Simulation summary

* SrMg6La5, (001) film, about 8 Å thick ({110} on the underlying cubic axes): HISS electron work function 3.4 eV
* Hf<sub>3</sub>TaNb<sub>2</sub>C<sub>6</sub> [C2/m], (010) face, 9.6 Å thick: HSE12s calculated band gap E<sub>g</sub> 0.0 eV
* Ca4MgTe3S2 [Imm2]: r²SCAN average volume per atom 28 Å3/atom
* RhSbSe<sub>4</sub> [C2/m]: rVV10 (remark: without LO-TO splitting) maximum zone-center phonon frequency (no LO-TO splitting) 234 1/cm
* Pt<sub>2</sub>Ni<sub>2</sub>Cu<sub>5</sub>Al [C2], (100) face, 8.4 Å thick: HSE06 density of states N(E) averaged over approximately E<sub>F</sub> ± 0.2 eV 0.335 states/eV per atom
* AuAg<sub>5</sub>Zn<sub>6</sub> [C2/m], (100) face, 6.8 Å thick: PET-MAD-S 1.6 (machine-learned potential) (remark: doubtful) surface formation energy 0.9 J m-2
* ordered K<sub>2</sub>CuP<sub>0.5</sub>Sb<sub>0.5</sub> [Amm2]: r²SCAN a 6.139 Å, unit-cell edge length b 10.23 Å, cell length c 7.514 Å
* ordered Sc<sub>1.5</sub>Al<sub>1.5</sub>NO<sub>3</sub> [C2/m], neutral vacant Sc site (6-fold site), 28-atom supercell: RS-DDH calculated ε(lowest unoccupied) − ε(highest occupied) 1.589 eV, total magnetic moment per cell 1 μB, largest local spin magnetic moment μ<sub>spin</sub> 0.679 μB
* Ti<sub>2</sub>Ni, thin film exposing the (101) face, roughly 14 Å in thickness, a {310} face of the cubic parent, outermost titanium substituted with niobium: HSE06 electron work function 3.5 eV
* ordered K<sub>0.5</sub>Na<sub>0.5</sub>TaO<sub>3</sub> [P4/mmm]: rMGGAC calculated band gap E<sub>g</sub> 2.8 eV
* Ca<sub>3</sub>Al<sub>2</sub>Ge<sub>4</sub> [C2/m], (010) face, 8.2 Å thick: r²SCAN avg. NN distance r<sub>NN</sub> 2.659 Å, slab thickness between the outermost nuclei 6.474 Å, smallest interatomic separation 2.468 Å
* TaNb<sub>2</sub>Ge<sub>6</sub> [C222], substitutional Hf on the Ta site, on 1 of 4 sublattice sites: HISS density of states N(E) averaged over approximately E<sub>F</sub> ± 0.4 eV 0.256 states/eV per atom
* TiPt<sub>4</sub>S<sub>3</sub>Se<sub>7</sub> [P3m1], substitutional I on the S site (site 1 of 3), on 1 of 9 sublattice sites: r2SCAN+D3(BJ) a 3.646 Å, cell length c 27.93 Å, average distance from the impurity site to the 3 nearest atoms 2.776 Å, volume change per atom 3.326 %
* GdOs<sub>2</sub> [P6<sub>3</sub>/mmc]: PBEsol+SOC density of states N(E) averaged over approximately E<sub>F</sub> ± 0.4 eV 0.931 states/eV per atom, largest local spin magnetic moment μ<sub>spin</sub> 6.755 μB, maximum absolute site-resolved orbital moment m<sub>orb</sub> 0.036 μB
* NiGaSn [F-43m], neutral vacant Ni site, 24-atom supercell: LDA density of states N(E) averaged over approximately E<sub>F</sub> ± 0.4 eV 0.388 states/eV per atom
* Si4CGe3 [Pmm2], Sn substituting for C, 1 in 4: PBEsol substitution energy -0.6 eV
* Ti8Al5Ga [Immm]: SevenNet-0 (machine-learned potential) average volume per atom 17 Å3/atom
* Cu3Au-type Pt<sub>3</sub>Sn, substitutional Au on the Pt site, with 8.33% gold: PBEsol density of states N(E) averaged over approximately E<sub>F</sub> ± 0.4 eV 0.315 states/eV per atom
* SrBi<sub>2</sub>O<sub>6</sub> [P-31m]: HSE06 a 5.541 Å, cell length c 5.392 Å [measured: a = 5.541, c = 5.34 Å (diffraction)]
* Na<sub>2</sub>SVO<sub>4</sub>F<sub>3</sub> [P-1], neutral vacant Na site (next to 2 F and 5 O), 44-atom supercell: HSE06 (remark: doubtful: the run may have ended in a false, metastable or unconverged electronic or spin state) calculated largest E<sub>g</sub> near the Fermi energy 1.971 eV, calculated ε(lowest unoccupied) − ε(highest occupied) 0.000 eV, largest local spin magnetic moment μ<sub>spin</sub> 1.541 μB
* Ag<sub>2</sub>SiSe<sub>3</sub> [P2<sub>1</sub>/c]: HSE06 calculated band gap E<sub>g</sub> 1.7 eV
* Ga5Al3N6P2 [Cm], C substituting for P (next to 3 Al and 1 Ga), 1 in 4: r²SCAN a 12.33 Å, unit-cell edge length b 3.241 Å, cell length c 11.46 Å, average distance from the impurity site to the 4 nearest atoms 1.944 Å, volume change per atom -3.965 %
* V<sub>3</sub>C, thin film exposing the (100) face, ~8 Å thick, outermost V replaced by W: r²SCAN density of states N(E) averaged over approximately E<sub>F</sub> ± 0.2 eV 0.571 states/eV per atom
* Hf<sub>5</sub>TiSn<sub>2</sub>Ge [Amm2]: r²SCAN average volume per atom 21 Å3/atom
* tetragonal rubidium potassium platinum oxide RbK₂PtO₄ [I4̄m2]: MACE-MPA-0 (machine-learned potential) G<sub>VRH</sub> 15.34 GPa, E<sub>Hill</sub> 39.25 GPa, elastic tensor component C<sub>11</sub> 65.67 GPa, elastic tensor component C<sub>12</sub> 25.09 GPa, elastic tensor component C<sub>13</sub> 15.65 GPa, elastic tensor component C<sub>33</sub> 36.82 GPa
* RbKCuAs [P2<sub>1</sub>/m], substitutional Ca on the Rb site, on 1 of 8 sublattice sites: PBEsol calculated largest E<sub>g</sub> near the Fermi energy 0.995 eV, calculated ε(lowest unoccupied) − ε(highest occupied) 0.000 eV
* YH<sub>6</sub>Cu<sub>3</sub>O<sub>6</sub>Cl<sub>3</sub> [P-3m1], substitutional S on the Cl site (14-fold site), on 1 of 6 sublattice sites: r2SCAN+D3(BJ) (remark: not the ground state; doubtful: the run may have ended in a false, metastable or unconverged electronic or spin state) total magnetic moment per cell 7 μB, largest local spin magnetic moment μ<sub>spin</sub> 0.715 μB
* PtV<sub>2</sub>Te<sub>6</sub>, isolated sheet: HSE06 density of states N(E) averaged over approximately E<sub>F</sub> ± 0.4 eV 0.264 states/eV per atom, degree of spin polarisation around E<sub>F</sub> 2.61 %, largest local spin magnetic moment μ<sub>spin</sub> 2.000 μB
* BaSb<sub>2</sub>P [C2/m], neutral antisite Sb on the P sublattice, 32-atom supercell: PBEsol calculated ε(lowest unoccupied) − ε(highest occupied) 0.000 eV
* BaGa<sub>4</sub>O<sub>7</sub> [P6<sub>3</sub>/m]: PBEsol electron effective mass m* 0.30 m0
* Ta<sub>2</sub>NbP<sub>3</sub>, thin film exposing the (10-10) face, approximately 10 Å in thickness, {11-20}-oriented in the parent hexagonal frame, molybdenum in place of the outermost tantalum: HISS+SOC calculated band gap E<sub>g</sub> 0.0 eV
* ZrPd<sub>2</sub>O<sub>6</sub> [P-31m], (11-20) face, 10.2 Å thick: HSE06 avg. NN distance r<sub>NN</sub> 1.945 Å, slab thickness between the outermost nuclei 9.219 Å, smallest interatomic separation 1.903 Å